First-principles data

## cubic double perovskite Ba2YNbO6
r²SCAN results
atomic volume: 15.1 A^3/atom
measured: volume = 14.99 Å³/atom (diffraction)

## ordered Zn0.5Hg0.5I2 (P-4m2, #115)
LDA results
electron band mass: 0.20 m_e

## PbTiN2 (P4/nmm)
vdW-DF results
remark: doubtful: the gap is so narrow that the bands may be inverted
harmonic average of the effective mass of holes over crystal directions: 0.335 m_e

## ordered Hf0.5Zr0.5Nb2 (F-43m, #216)
PBEsol results
atomic volume: 19.3 A^3/atom